Computed values

According to GGA-PBEsol, Rh2CuSi2 (P4/mbm, tetragonal) (remark: without LO-TO splitting) has a highest Γ-point phonon frequency of 487 1/cm.
According to GGA-PBEsol, YZrPd2Sb2 (P-3m1, trigonal) (remark: without LO-TO splitting) has a highest Γ-point phonon frequency of 191 1/cm.
At the GGA-PBEsol level, kesterite CZTSe (I-4, tetragonal) (biaxially strained by -2% in the (001) plane) (remark: without LO-TO splitting) shows a highest Γ-point phonon frequency of 228 1/cm. Experiment gives unstrained Cu2ZnSnSe4 (I-4) a highest zone-centre phonon of 236 cm⁻¹ (powder, Raman).
At the SOGGA11 level, titanium digermanide (I4/mmm, tetragonal) (remark: without LO-TO splitting) shows a highest Γ-point phonon frequency of 181 1/cm.
According to GGA-PBEsol, Ge5Si2C (Cmm2, orthorhombic) (under 16 GPa) (remark: without LO-TO splitting) has a highest Γ-point phonon frequency of 705 1/cm.
According to HSE, beta-Sn (I41/amd) (-3.6% uniaxial strain along [100], other dimensions held) (remark: without LO-TO splitting) has a highest Γ-point phonon frequency of 142 1/cm. In the lab, unstrained Sn (beta-Sn, body-centred tetragonal, I41/amd) shows a highest zone-centre phonon of 125.1 cm⁻¹ (300 K, Raman scattering).
At the GGA-PBEsol level, In2Al2As3Bi (Amm2, orthorhombic) (remark: without LO-TO splitting) shows a highest Γ-point phonon frequency of 334 1/cm.
According to r²SCAN, Sr2CrNbO6 (C2/m, monoclinic) (under uniaxial strain of +2% in the [010] direction) (remark: not the ground state; without LO-TO splitting) has a highest Γ-point phonon frequency of 820 1/cm.
At the GGA-PBEsol level, La3ZnSn2 (P4/mmm, tetragonal) (remark: without LO-TO splitting) shows a highest Γ-point phonon frequency of 141 1/cm.
According to r²SCAN, ZnSnAsSb (R3m, rhombohedral) (remark: without LO-TO splitting) has a highest Γ-point phonon frequency of 232 1/cm.
At the GGA-PBEsol level, TaMoCo4 (F-43m) (remark: without LO-TO splitting) shows a highest Γ-point phonon frequency of 397 1/cm.
According to r²SCAN, CoPt8 (I4/mmm, tetragonal) (under 15 GPa) (remark: without LO-TO splitting) has a highest Γ-point phonon frequency of 213 1/cm.